Calculated properties

| compound | symmetry | system | functional | remark | result | experiment |
|---|---|---|---|---|---|---|
| BeCu2SnS4 | I-42m | - | HSE12 | - | calculated min. direct gap 1.766 eV | - |
| HgGa4Sb4Te | R3m | +2% uniaxial strain along [11-20], other dimensions held | PBEsol | - | energy relative to the unstrained structure 3.056 meV per atom; uniaxial tensile stress (negative in compression) 1.631 GPa | - |
| Ti4Bi2SbAs5 | Pm, monoclinic | - | HSE06 | - | E_form -0.47 eV atom⁻¹ | - |
| RbIrTe2 | P6_3/mmc, hexagonal | - | MACE-MPA-0+D3(BJ) (machine-learned potential) | - | Hill shear modulus 24.53 GPa; modulus of elasticity (Hill average) 63.40 GPa; elastic stiffness c11 96.24 GPa; elastic stiffness c12 40.88 GPa; elastic stiffness c13 31.70 GPa; elastic stiffness c33 66.76 GPa | - |
| Ga3AlAsSb3 | P3m1, trigonal | -1% axial strain in the [11-20] direction | PBEsol | - | volume per atom 27.1 Å³ per atom | - |
| ScV2N2 | Immm, orthorhombic | - | PBEsol | - | E_form -1.41 eV atom⁻¹ | - |
| SrCuSi | P4/nmm, tetragonal | - | HSE12s | - | calculated bandgap energy 0.00 eV | - |
| Sc2SrSnO6 | R3, rhombohedral | - | LDA | doubtful: it includes the strain energy of another functional's geometry | E_form -3.22 eV atom⁻¹ | - |
| 1T-TiS2 | P-3m1, trigonal | +2.4% shear deformation between [1-100] and [11-20] | r2SCAN+D3(BJ) | - | DOS within ~0.2 eV of EF 0.069 states/eV per atom; energy relative to the unstrained structure 2.152 meV per atom; shearing stress (τ) 1.490 GPa | - |
| ScGa3Al2N6 | P-4m2, tetragonal | - | PBEsol | - | bulk modulus K 183 GPa | - |
| Mo3Rh | P63/mmc | - | r2SCAN+SOC | - | volume per atom 15.2 Å³ per atom | - |
| TaNbMo6 | P4/mmm | +2% biaxial strain in the (100) plane | PBEsol | - | calculated bandgap energy 0.00 eV | - |
| AgMn2InTe4 | I-42m, tetragonal | - | HSE06 | - | lowest optical phonon frequency at Γ (imaginary shown as negative) 39.46 cm^-1 | - |
| BeAg2GeS4 | I-42m, tetragonal | - | LDA | without LO-TO splitting | maximum zone-center phonon frequency (no LO-TO splitting) 573 cm^-1 | - |
| InNbO4 | Pnc2, orthorhombic | - | PBEsol | - | volume per atom 12.1 Å³ per atom | InNbO4 (P2/c): volume 11.96 Å³/atom (diffraction) |
| Cs3KH3Br | Pmmm, orthorhombic | - | PET-MAD-S 1.6 (machine-learned potential) | - | volume per atom 36.1 Å³ per atom | - |
| WMoSi3C5 | R3m, rhombohedral | - | SG4 | - | E_form 0.21 eV atom⁻¹ | - |
| BaMg2O3 | P-3m1, trigonal | - | r2SCAN | - | E_form -2.63 eV atom⁻¹ | - |
| TaVGe | Fmmm, orthorhombic | - | r2SCAN | - | calculated density 10.83 g/cm3; average nearest-neighbour interatomic distance 2.556 Å; unit cell dimension a 5.178 Å; b lattice parameter 8.345 Å; lattice constant c 8.648 Å; average V-site bond length (15 nearest neighbors) 2.995 Å | - |
| RbBaSrO6Br | R3m, rhombohedral | - | rMS-RPBEl | - | calculated min. direct gap 1.701 eV | - |
| CsTiO6Cl | P312 | - | PBEsol | - | elastic stiffness c33 69.03 GPa; elastic stiffness c44 13.18 GPa; Voigt-Reuss-Hill Poisson ratio ν_VRH 0.328; polycrystalline P-wave velocity 4.988 km s⁻¹; speed of sound (shear waves, polycrystal) 2.523 km s⁻¹; Debye temperature from elastic constants 339.7 K | - |
| Zr6PdSb | Pm-3, cubic | in the Ti6PdSb lattice | r2SCAN-L | doubtful | DOS within ~0.2 eV of EF 0.542 states/eV per atom | - |
| Co2Cd2Ge | P-3m1 | - | r2SCAN | without LO-TO splitting | maximum zone-center phonon frequency (no LO-TO splitting) 262 cm^-1 | - |
| half-Heusler LiCdAs | F-43m | - | r2SCAN | - | calculated bandgap energy 0.41 eV | - |